Simulation summary

| Compound | Space group | Case | Theory | Calculated band gap [eV] | experiment |
|---|---|---|---|---|---|
| Mn3Pt5 | P2/m | -1% biaxial strain in the (001) plane | HISS | 0.00 | - |
| Ni2ZrSi2 | I4/mmm | under +2.25% shear between [100] and [001] | HSE06 | 0.00 | - |
| potassium cyanide | Cc | at p = 1.5 GPa | HSE06 | 6.58 | - |
| Tl2PbCaSe2Cl2 | R3m | - | HSE06 | 1.77 | - |
| ordered Zr0.5Ti0.5Se2 | P2/m | - | PBEsol+SOC | 0.00 | - |
| GaNb4S8 | F-43m | at p = 4 GPa | WC | 0.00 | GaNb4S8 (cubic lacunar spinel, F-43m) at ambient pressure: band gap = 0.13 eV (single crystal, 300 K, infrared reflectivity) |
| C8H20AuF6N4P | C2/m | - | TPSSh | 4.48 | - |
| ordered Hf0.75Ti0.25Se2 | R-3m | with the lattice vectors of Hf3ZrSe8 | BEEF-vdW | 0.27 | - |
| SnCa3F2 | Cmcm | at p = 2 GPa | N12-SX | 1.41 | - |
| ordered PtGeTe0.5Se0.5 | P2_1 | uniaxial strain ∥ [010]: +1% | evGW0@r2SCAN | 0.80 | - |
| Ru8V | I4/mmm | - | HISS | 0.00 | - |
| bcc argon | Im-3m | - | HSEsol | 10.14 | Ar (solid): band gap = 14.2 eV (direct) |